Calculated properties

Neutral La_Ta (site 1 of 2) in LaLuO₈Ta₂ (space group C2) (24-atom host supercell) was studied in GGA-PBE, where its net spin moment of the cell equals 2 μB and its largest spin moment on one atom equals 0.509 μB. Within GGA-PBE, a (001) slab of altaite (lead telluride) (13.1 Å thick film) is found to have a surface energy of 0.1 J/m2. AsSbSiZn (space group R3m) was studied in GGA-PBEsol, where its lattice constant a equals 4.099 Å and its lattice constant c equals 20.04 Å. Within revPBE, the HfO₄V (010) surface (space group Cmmm) (10.0 Å thick film) is found to have a work function of 4.8 eV. Within LAK, AlB₄Zr (space group Pmmm) (+1% in-plane biaxial strain, (001)-oriented (hexagonal parent {10-10})) is found to have a density of states within about 0.4 eV of the Fermi level of 0.157 states/eV per atom. Within r2SCAN+rVV10, neutral V_Cu in AlCu (space group P4/mmm) (32-atom supercell, Al-rich conditions) is found to have a defect formation energy of -0.1 eV. HfO₈W₃ (space group C2/m) was studied in optB88-vdW, where its energy of formation equals -2.5 eV/atom. Te_S (4-fold site) in copper chromium disulfide (space group R3m) (1 of 14 replaced) was studied in GGA-PBEsol, where its lattice constant a equals 3.489 Å, its lattice constant c equals 18.35 Å, its mean distance from the doped site to its 4 nearest neighbours equals 2.523 Å and its change in volume per atom equals 2.818 %. Within PBE+D3(BJ), the (001) surface of rock-salt AgBr (space group Fm-3m) (5.8 Å film) is found to have a calculated smallest direct gap of 2.012 eV. Measurements on bulk AgBr (phase not stated) find a smallest direct gap of 4.44 eV (4.2 K, exciton peak plus binding energy, optical absorption). Within LDA, the BaCuP (112̄0) surface (space group P6₃/mmc) (6.1 Å thick film) is found to have a mean distance to the nearest neighbour of 2.529 Å, a distance between the film's outermost nuclei of 4.408 Å and a shortest distance between two atoms of 2.224 Å. germanium nitride (space group I4̄3d) was studied in GGA-PBEsol, where its Vickers hardness (empirical estimate) equals 15.09 GPa, its longitudinal speed of sound in a polycrystal equals 7.476 km/s, its transverse speed of sound in a polycrystal equals 4.167 km/s and its elastic Debye temperature equals 615.8 K. Experiment gives Ge3N4 (Fd-3m) a Vickers hardness of 25 GPa (load 5 N). the AlGa₂Li₃O₆ (100) surface (space group C2/m) (8.6 Å thick film) was studied in LDA, where its mean distance to the nearest neighbour equals 1.893 Å, its distance between the film's outermost nuclei equals 7.133 Å and its shortest distance between two atoms equals 1.746 Å. the lithium nitride hydride (001) surface (space group I4₁/a) (4.9 Å thick film) was studied in GGA-PBEsol, where its surface energy equals 0.8 J/m2. A sheet of InGaSSe (space group Cm) (2 layers) was studied in PBE+D3(BJ), where its cleavage energy equals 0.3 J/m2. In2GaSb3 (space group Imm2) was studied in GGA-PBE, where its volume equals 34 Å³/atom. the Ag₂Th (112̄0) surface (space group P6/mmm) (12.0 Å thick film) was studied in LDA (remark: doubtful: it includes the strain energy of another functional's geometry), where its surface energy equals 1.6 J/m2.